DFT results

We ran r²SCAN+rVV10 on Cr3O16Ti2W [P21/m] and found that its E_form is -2.25 eV/atom.

We ran HSEsol on Tl3Ag7Zn16Al6Te32 [Cm] (no spin) and found that its E_form is -0.46 eV/atom.

When O4SbTl [P21/c] is calculated with DFT-r2SCAN, the E_form is -1.24 eV/atom.

We ran r²SCAN+rVV10 on ordered Sn0.5Ge0.5Se2 [I-4] and found that its E_form is -0.34 eV/atom.

When Sc2Ti6C7 [C2/m] is calculated with DFT-r2SCAN, the E_form is -0.89 eV/atom.

When ordered In0.2Al0.8N [Cmc21] is calculated with DFT-HSE06, the E_form is -1.17 eV/atom.

We ran DFT-r2SCAN on Li4Ir7As6 [Im-3m] and found that its E_form is -0.51 eV/atom.

When Al2Hf2O12SiSr3 [I41/acd] is calculated with DFT-HSE06, the E_form is -3.29 eV/atom.

We ran DFT-r2SCAN on Cs2NdTbTe4 [P2/m] and found that its E_form is -1.68 eV/atom.

We ran HSE06+D3 on CsMg2BiTe [Pnma] and found that its E_form is -0.77 eV/atom.

We ran DFT-HSE06 on CuLi2P [P63/mmc] and found that its E_form is -0.65 eV/atom.

We ran r²SCAN+rVV10 on strontium nitrate (Sr(NO3)2) [P21/c] and found that its E_form is -1.20 eV/atom. Experiment gives Sr(NO3)2 (Pa-3) a formation enthalpy of -975.9 kJ/mol, or -1.124 eV/atom (298 K).

When Hf3N5RbTi [R-3m] is calculated with DFT-r2SCAN, the E_form is -1.66 eV/atom.

We ran DFT-PBEsol on TbMoSi [Pmmn] and found that its E_form is -0.57 eV/atom.

When Lu2O6U [P42/mnm] is calculated with DFT-r2SCAN, the E_form is -3.65 eV/atom.

When ThIr2 [Fd-3m] is calculated with DFT-r2SCAN, the E_form is -0.86 eV/atom. In the lab, ThIr2 (Fd-3m) shows a formation enthalpy of -234 kJ/mol (high-temperature direct synthesis calorimetry).

When Ca3MgSnTe5 [R3m] is calculated with r²SCAN+rVV10, the E_form is -1.39 eV/atom.

When Co2Hf3Sc [Fd-3m] is calculated with DFT-r2SCAN, the E_form is -0.13 eV/atom.

When AlO14Zn13 [P3] is calculated with DFT-r2SCAN, the E_form is -1.73 eV/atom.

When FeCu2Al2 [I4/mmm] is calculated with DFT-r2SCAN, the E_form is -0.22 eV/atom.

We ran DFT-r2SCAN on Nb4PS4 [I4/mcm] and found that its E_form is -1.06 eV/atom.

We ran r²SCAN+D4 on tungsten dioxide (WO2) [R3m] and found that its E_form is -2.08 eV/atom. Experimentally, WO2 (P21/c) has a formation enthalpy of -570 kJ/mol, or -1.97 eV/atom (298 K).

We ran r²SCAN+rVV10 on GdGe30InSe8Te24 [Cm] and found that its E_form is -0.13 eV/atom.

When O2Sc2Se [P21/m] is calculated with DFT-HSE06, the E_form is -3.14 eV/atom.